* IrPdGe (P4/nmm): SevenNet-0 (machine-learned potential) (remark: without LO-TO splitting) maximum zone-center phonon frequency (no LO-TO splitting) 243 1/cm
* SnZrTe (#129), lattice fixed to that of ZrGeTe: DFT (PBE) C33 210.3 GPa, C44 76.97 GPa, ν_VRH 0.270, polycrystalline P-wave velocity 5.248 km s⁻¹, transverse elastic wave velocity in the polycrystal 2.944 km s⁻¹, elastic Debye temperature θ_D 348.2 K
* ScSbSe₃ (#160): DFT (r2SCAN) harmonic average of the effective mass of holes over crystal directions 0.486 m0
* SnPbBr₆ (#149): rev-vdW-DF2 (remark: without LO-TO splitting) maximum zone-center phonon frequency (no LO-TO splitting) 194 1/cm
* α-Zr (P63/mmc), +1% uniaxial strain along [0001]: DFT (PBEsol) V/N 22.5 Å³/atom; vs experimental value: unstrained Zr (P63/mmc): volume = 23.28 Å³/atom (diffraction)
* Al₂CuNi (#123), +1% biaxial strain in (100), no Poisson relaxation: MACE-MPA-0 (machine-learned potential) lowest Γ-point phonon frequency excluding acoustic modes (imaginary reported as negative) 123.8 1/cm
* SnGe5Si2 (P3m1): PET-OMat-S (machine-learned potential) V/N 24.3 Å³/atom
* ordered In₀.₂₅Ga₀.₇₅P₀.₅Sb₀.₅ (#160): PET-MAD-S 1.6 (machine-learned potential) C44 30.36 GPa, ν_VRH 0.263, estimated Vickers hardness (empirical correlation) 4.970 GPa, polycrystalline P-wave velocity 4.503 km s⁻¹, transverse elastic wave velocity in the polycrystal 2.554 km s⁻¹, elastic Debye temperature θ_D 285.8 K
* PbCdS₂ (#123), pressure: 2 GPa: DFT (PBE) lattice constant a 4.042 Å, c lattice constant 5.703 Å, calculated density 6.839 g/cm3, mean nearest-neighbour distance 2.852 Å, smallest first-neighbour distance of sulfur 2.852 Å, longest center-to-vertex distance in the S coordination polyhedron 2.858 Å
* ordered W₀.₅Mo₀.₅Te₂ (#11), [010], [001] shear strain component = +1.5%: PBE+D3(BJ) average DOS within approximately ±0.4 eV of the Fermi level 0.334 states/eV per atom, strain energy 0.724 meV/atom, shear stress 0.632 GPa
* CsRbCr2F8 (Pmmn): PBE+U lattice constant a 7.720 Å, b lattice parameter 7.737 Å, c lattice constant 6.612 Å
* Sn₂PbSrO₆ (#121), +1% axial strain in the [001] direction: DFT (PBE) average lateral strain -0.311 %
* Ag₃ScC (#221): PET-OMat-S (machine-learned potential) heat of formation 0.58 eV per atom
* HgMg₂S₂Se (#156): DFT-LDA heat of formation -1.04 eV per atom
* ordered SnS₁.₂₅Se₀.₇₅ (#8), +0.8% axial strain in the [100] direction: MACE-MPA-0 (machine-learned potential) strain energy 0.277 meV/atom, σ (uniaxial, tension positive) 0.441 GPa
* Si₂CGe (#156): CHGNet 0.3.0 (machine-learned potential) V/N 14.6 Å³/atom
* nickel(II) sulfide (#225): RPBE (remark: doubtful: it includes the strain energy of another functional's geometry) energy per atom referenced to the P3̄m1 structure 68.56 meV/atom
* TaBiSe₄ (#8): SCAN V/N 27.4 Å³/atom
* h-boron nitride (#194): hybrid DFT (HSE06) theoretical direct gap E_g,dir 4.792 eV; vs experimental value: BN (hexagonal layered, P63/mmc): smallest direct gap = 6.36 eV (film, 300 K, photocurrent excitation spectroscopy)
* InSc₆B₂Sb (#123): PET-OMAD-S (machine-learned potential) heat of formation -0.58 eV per atom
* platinum dialuminide (#139): PET-OMat-S (machine-learned potential) V/N 15.3 Å³/atom; vs experimental value: PtAl2 (Fm-3m): volume = 17.20 Å³/atom (diffraction)
* PbCdSSe (P4/mmm): SevenNet-l3i5 (machine-learned potential) Hill-averaged shear modulus G_H 26.50 GPa, VRH Young's modulus 68.83 GPa, C11 87.69 GPa, C12 52.10 GPa, C13 26.46 GPa, C33 128.7 GPa
* Bi₂Pd₂ZrSr (#160), +0.5% axial strain in the [11̄00] direction: DFT (PBEsol) strain energy 0.163 meV/atom, σ (uniaxial, tension positive) 0.478 GPa
* vanadium diphosphide (#12), lattice fixed to that of NbP₂: DFT (PBEsol) mean nearest-neighbour distance 2.482 Å, mean distance between the vanadium site and the 8 closest atoms 2.560 Å